{"compound": "SnSiS2Se2", "space_group": "P2/m, no. 10", "method": "LDA", "remark": "doubtful: it includes the strain energy of another functional's geometry", "formation energy per atom [eV atom⁻¹]": -0.4}
{"compound": "alpha-SnO", "space_group": "P4/nmm, no. 129", "system": "initial structure: P4/nmm", "experiment": "bulk modulus = 35 GPa (powder, energy-dispersive X-ray diffraction under pressure)", "method": "r2SCAN+D3(BJ)-ATM", "bulk modulus [GPa]": 43}
{"compound": "Li3Co4O4F3", "space_group": "I4/mmm, no. 139", "system": "(001) biaxial strain, ε = +1%", "method": "GGA-PBE", "out-of-plane strain normal to (001) [%]": -0.928}
{"compound": "MgCdSSe", "space_group": "P3m1", "system": "-2.4% biaxial strain in the (10-10) plane", "method": "r²SCAN", "static k value": 8}
{"compound": "strontium calcium titanium oxide SrCaTi2O6", "space_group": "Cmcm, no. 63", "system": "(010) biaxial strain, ε = -1.5%", "method": "GGA-PBE", "calculated bandgap energy [eV]": 2.2}
{"compound": "barium lead tin oxide Ba2PbSnO6", "space_group": "P4/mmm, no. 123", "method": "MACE-MPA-0 (machine-learned potential)", "elastic tensor component C44 [GPa]": 59.79, "Poisson's ratio (Voigt–Reuss–Hill average)": 0.260, "polycrystalline longitudinal elastic wave velocity v_l [km/s]": 5.266, "v_t (polycrystal) [km/s]": 2.999, "Debye temperature (elastic) [K]": 397.6}
{"compound": "intermetallic TaNb3Co8", "space_group": "R3m, no. 160", "system": "(0001) biaxial strain, ε = -3%", "method": "GGA-PBEsol", "cell length a [angstrom]": 4.558, "unit-cell parameter c [angstrom]": 23.55, "density [g/cm³]": 10.95, "average nearest-neighbor distance [angstrom]": 2.425, "minimum first-shell coordination distance d_min of Nb [angstrom]": 2.679, "d_max from Nb to its first coordination shell [angstrom]": 2.895}
{"compound": "scandium gallium aluminum nitride ScGaAlN3", "space_group": "P3m1, no. 156", "system": "shear strain of +1.8% between the [1-100] and [11-20] directions", "method": "GGA-PBE", "calculated direct band gap [eV]": 1.900}
{"compound": "aluminum indium antimonide AlInSb2", "space_group": "P3m1, no. 156", "method": "HSEsol", "calculated bandgap energy [eV]": 0.0}
{"compound": "Pb2ZnSeTe2", "space_group": "I4mm, no. 107", "method": "r²SCAN", "density [g/cm³]": 7.591, "average nearest-neighbor distance [angstrom]": 2.821, "cell length a [angstrom]": 4.423, "unit-cell parameter c [angstrom]": 18.20, "average of the 6 shortest interatomic distances from the Zn site [angstrom]": 2.973}
{"compound": "FeCoC2", "space_group": "Pmc21", "method": "GGA-PBE", "electronic density of states near the Fermi level (within about 0.2 eV) [states/eV per atom]": 0.542, "spin polarization around the Fermi energy [%]": -19.48, "maximum spin magnetic moment on a single atom [Bohr magnetons]": 2.087}
{"compound": "rock-salt LaN", "space_group": "Fm-3m, no. 225", "experiment": "volume = 18.30 Å³/atom (diffraction)", "method": "PET-OMat-S (machine-learned potential)", "volume [A^3/atom]": 19}
{"compound": "magnesium iron fluoride MgFeF4", "space_group": "Cmmm, no. 65", "system": "under uniaxial strain of -1.5% in the [001] direction", "method": "rSCAN", "net magnetization [μB/atom]": 0.7}
{"compound": "HfTiMoN3", "space_group": "P3m1", "system": "-3% biaxial strain in the (11-20) plane", "method": "GGA-PBEsol", "electronic density of states near the Fermi level (within about 0.2 eV) [states/eV per atom]": 0.487, "direction-averaged in-plane stress σ_ip (positive for tension) [GPa]": -15.46}
{"compound": "AgGaSeTe", "space_group": "Cc, no. 9", "system": "(001) biaxial strain, ε = +1.2%", "method": "GGA-PBEsol", "volume [A^3/atom]": 27}
{"compound": "lead titanium tin oxide PbTi2SnO6", "space_group": "P4/mmm, no. 123", "method": "GGA-PBEsol", "m_h* (harmonic average over directions) [m_0]": 0.340}
{"compound": "cubic SrMoO3", "space_group": "Pm-3m, no. 221", "experiment": "shear modulus = 70 GPa (cubic perovskite)", "method": "GGA-PBE", "electronic density of states near the Fermi level (within about 0.2 eV) [states/eV per atom]": 0.374, "G_VRH [GPa]": 78.83, "Hill-averaged Young's modulus [GPa]": 206.9, "elastic tensor component C11 [GPa]": 328.3, "elastic tensor component C12 [GPa]": 111.7, "elastic tensor component C44 [GPa]": 63.59}
{"compound": "zirconium tantalum nitride ZrTaN2", "space_group": "P-6m2, no. 187", "system": "under uniaxial strain of -2.25% in the [11-20] direction", "method": "LDA", "electronic density of states near the Fermi level (within about 0.2 eV) [states/eV per atom]": 0.327, "Fermi-surface average of v_F [10⁵ m/s]": 4.723, "E_strain [meV per atom]": 8.639, "uniaxial stress (tension positive) [GPa]": -11.54}
{"compound": "GaP", "space_group": "F-43m", "system": "on the lattice of InP", "experiment": "unstrained GaP (phase not stated): smallest direct gap = 2.77 eV (4 K)", "method": "B3PW91", "calculated direct band gap [eV]": 0.694}
{"compound": "Hg2MoO4", "space_group": "I4/mmm", "method": "GGA-PBE", "formation energy per atom [eV atom⁻¹]": -1.0}
{"compound": "Cd8SnSiGe2", "space_group": "I4/mmm, no. 139", "method": "r²SCAN", "formation energy per atom [eV atom⁻¹]": 0.1}
{"compound": "lead lanthanum niobium oxide Pb2LaNbO6", "space_group": "C2/m, no. 12", "method": "GGA-PBE", "volume [A^3/atom]": 16}
{"compound": "C3Si3N8", "space_group": "Pm", "method": "HSE06@PBE", "calculated direct band gap [eV]": 3.979}
{"compound": "indium gallium telluride InGa5Te6", "system": "free-standing 2D crystal, in-plane ε_xx = ε_yy = -1.2%", "method": "GGA-PBEsol", "m_h* (harmonic average over directions) [m_0]": 0.353, "E_strain [meV per atom]": 2.127, "avg. in-plane σ_2D (tension > 0) [N/m]": -0.668}